DFT results

Q: What does HSE06 give for Na2Cu2NpSe4 (#12)?
A: The computed Eg (direct) is 1.33 eV.

Task: estimate the HSE06 result for In3AsSe3 (Cm).
Answer: computed Eg (direct) 0.93 eV and computed fundamental gap including spin–orbit effects 0.90 eV

Q: What does HSE06 give for CsAlF4 (#140)?
A: The computed Eg (direct) is 9.38 eV and the computed fundamental gap including spin–orbit effects is 9.36 eV.

Task: estimate the HSE06 result for TlBF4 (#62).
Answer: computed Eg (direct) 6.94 eV, computed fundamental gap including spin–orbit effects 6.58 eV and computed minimum direct band gap with spin-orbit coupling 6.66 eV

Q: What does HSE06 give for KHIF (Cm)?
A: The computed Eg (direct) is 5.27 eV, the computed fundamental gap including spin–orbit effects is 4.95 eV and the computed minimum direct band gap with spin-orbit coupling is 4.95 eV.

Task: estimate the HSE06 result for WOI2Br2 (#12).
Answer: computed Eg (direct) 0.42 eV, computed fundamental gap including spin–orbit effects 0.14 eV and computed minimum direct band gap with spin-orbit coupling 0.17 eV

Q: What does HSE06 give for CuMg2IrO6 (#1)?
A: The computed Eg (direct) is 1.69 eV.

Q: What does HSE06 give for AuS2Cl2 (P-1)?
A: The computed Eg (direct) is 1.55 eV, the computed fundamental gap including spin–orbit effects is 1.50 eV and the computed minimum direct band gap with spin-orbit coupling is 1.57 eV.

Q: What does HSE06 give for Sr3Sm2PuN6 (#12) (remark: 4f levels left out)?
A: The computed Eg (direct) is 1.67 eV.

Q: What does HSE06 give for Sr3AsP (#14)?
A: The computed Eg (direct) is 1.15 eV and the computed fundamental gap including spin–orbit effects is 1.14 eV.

Q: What does HSE06 give for CuInZrSeS2 (#63)?
A: The computed Eg (direct) is 1.15 eV and the computed fundamental gap including spin–orbit effects is 1.05 eV.

Q: What does r²SCAN give for Rb2Na4P6O18·6H2O (#2)?
A: The computed Eg (direct) is 5.96 eV.

Q: What does HSE06 give for MnTi4S8 (P-3m1)?
A: The computed Eg (direct) is 0.93 eV.

Q: What does r2SCAN+rVV10 give for RaBrCl (#62)?
A: The computed Eg (direct) is 5.18 eV and the computed fundamental gap including spin–orbit effects is 5.03 eV.

Task: estimate the HSE06 result for Y2NpO6 (Immm).
Answer: computed Eg (direct) 2.54 eV

Task: estimate the HSE06 result for ZnBeTe2 (#31).
Answer: computed Eg (direct) 2.67 eV, computed fundamental gap including spin–orbit effects 2.30 eV and computed minimum direct band gap with spin-orbit coupling 2.42 eV

Q: What does HSE06 give for In2TeSe4 (#87)?
A: The computed Eg (direct) is 2.21 eV, the computed fundamental gap including spin–orbit effects is 2.04 eV and the computed minimum direct band gap with spin-orbit coupling is 2.17 eV.

Q: What does r2SCAN+U give for FrCe2Br8 (#2)?
A: The computed Eg (direct) is 0.11 eV and the computed fundamental gap including spin–orbit effects is 0.08 eV.

Task: estimate the r²SCAN result for Rb3TcH8 (#121).
Answer: computed Eg (direct) 2.66 eV

Task: estimate the HSE06 result for Na2EuGe6O14 (C2).
Answer: computed Eg (direct) 0.57 eV

Q: What does HSE06 give for FrVS2 (#15)?
A: The computed Eg (direct) is 1.76 eV, the computed fundamental gap including spin–orbit effects is 1.60 eV and the computed minimum direct band gap with spin-orbit coupling is 1.76 eV.

Task: estimate the r²SCAN result for IrPTe (Pmn21).
Answer: computed Eg (direct) 1.40 eV and computed fundamental gap including spin–orbit effects 0.39 eV

Task: estimate the HSE06 result for CuIrTeO6 (#163).
Answer: computed Eg (direct) 0.44 eV

Task: estimate the HSE06 result for Ca2GeN2 (#135).
Answer: computed Eg (direct) 0.07 eV, computed fundamental gap including spin–orbit effects 0.07 eV and computed minimum direct band gap with spin-orbit coupling 0.07 eV

Task: estimate the HSE06 result for C6H12ClNO2 (P21).
Answer: computed Eg (direct) 6.69 eV and computed fundamental gap including spin–orbit effects 6.59 eV

Q: What does HSE06 give for Hg3SbI3 (#6)?
A: The computed Eg (direct) is 1.08 eV, the computed fundamental gap including spin–orbit effects is 1.00 eV and the computed minimum direct band gap with spin-orbit coupling is 1.00 eV.

Q: What does HSE06 give for CdMn2(P2O7)2 (#2)?
A: The computed Eg (direct) is 3.27 eV.

Task: estimate the GW (G0W0 from r2SCAN) result for Li2SrSiO4 (P3121).
Answer: computed Eg (direct) 8.05 eV, quasiparticle renormalization factor Z at the VBM 0.80, QP renormalization factor Z_CBM 0.87, computed fundamental gap including spin–orbit effects 7.83 eV and computed minimum direct band gap with spin-orbit coupling 8.05 eV

Q: What does r²SCAN give for BiRhO3 (#161)?
A: The computed Eg (direct) is 1.06 eV and the computed fundamental gap including spin–orbit effects is 0.66 eV.
As measured, BiRhO3 (Pnma) has a band gap of 1.3 eV (powder, diffuse reflectance).

Q: What does HSE06 give for LiMg2ReH6 (#166)?
A: The computed Eg (direct) is 3.10 eV, the computed fundamental gap including spin–orbit effects is 2.96 eV and the computed minimum direct band gap with spin-orbit coupling is 2.99 eV.

Q: What does HSE06 give for Ra3Te2Se (#164)?
A: The computed Eg (direct) is 2.82 eV, the computed fundamental gap including spin–orbit effects is 2.30 eV and the computed minimum direct band gap with spin-orbit coupling is 2.49 eV.

Q: What does HSE06 give for RbTl2TaF8 (#10)?
A: The computed Eg (direct) is 4.27 eV, the computed fundamental gap including spin–orbit effects is 4.14 eV and the computed minimum direct band gap with spin-orbit coupling is 4.19 eV.